Simulation summary

- Ru2AgCu3 in Amm2, orthorhombic: PET-OMat-S (machine-learned potential) Hill-averaged shear modulus GH 30.77 GPa, E_VRH 86.98 GPa, Poisson's ratio from the Hill-averaged bulk and shear moduli 0.413, longitudinal acoustic velocity (polycrystalline average) 4.543 km s⁻¹, polycrystalline transverse sound velocity 1.748 km s⁻¹, elastic-constant Debye temperature TD 246.3 K
- Ba2HfZrO6 in Fm-3m, cubic, -2% biaxial strain in the (001) plane: r2SCAN lowest ω_opt(Γ) (< 0 if imaginary) -78.81 cm⁻¹
- KNaOsO4 in I-4: PBEsol mean atomic volume 19 Å³ per atom
- Ca3CoC4 in C2/m, monoclinic, +1% biaxial strain in the (100) plane, other dimensions held: HSE06 theoretical band gap 0.0 eV
- FrSr2F5 in I4/mmm, tetragonal: PBEsol CBM effective mass 0.46 m₀
- L21 Co2FeAl, -3.6% uniaxial strain along [001], other dimensions held: r2SCAN DOS near EF (about ±0.2 eV) 0.228 states/eV per atom, mean carrier speed at the Fermi energy 7.012 10⁵ m/s, spin polarisation near the Fermi level 60.85 %, largest atomic spin magnetic moment 2.917 μ_B, strain energy per atom 14.83 meV per atom, axial stress under uniaxial loading (tensile positive) -12.53 GPa; vs experiment: CoFe0.5Al0.5 (Pm-3m): ordered moment 2.68 μB (film, 10 nm, for Fe, 300 K, XMCD sum rules)
- Cd2Hg4STe5 in P3m1, +1% uniaxial strain along [1-100]: PET-MAD-S 1.6 (machine-learned potential) mean atomic volume 34 Å³ per atom
- Hf2Ge in I4/mcm, tetragonal, -2% biaxial strain in the (001) plane: HSE06 (remark: without LO-TO splitting) maximum zone-center phonon frequency (no LO-TO splitting) 254 cm⁻¹
- Sr4GeSeI2 in P2/m, monoclinic: HSE06 heat of formation -1.5 eV/atom
- CdZn4Se4Te in Imm2, at 0.5 GPa: PBEsol (remark: without LO-TO splitting) maximum zone-center phonon frequency (no LO-TO splitting) 229 cm⁻¹
- B1 zirconium mononitride, +1.5% uniaxial strain along [111]: r2SCAN mean atomic volume 12 Å³ per atom; vs experiment: unstrained ZrN (Fm-3m): volume 11.99 Å³/atom (diffraction)
- Zr3Ru3Ir3AlIn2 in Imm2: MACE-MPA-0 (machine-learned potential) heat of formation -0.6 eV/atom